compound, space group, theory, volume per atom [Å³/atom], measured
Ca7VMo8O32, P1, r²SCANh, 13, -
Hf3ZnN, Cmcm, r²SCAN, 16, -
GaTe, R3m, HSE06+D3, 29, GaTe (C2/m): volume 29.94 Å³/atom (diffraction)
CdO4Rb6, P63mc, r²SCAN+rVV10, 22, -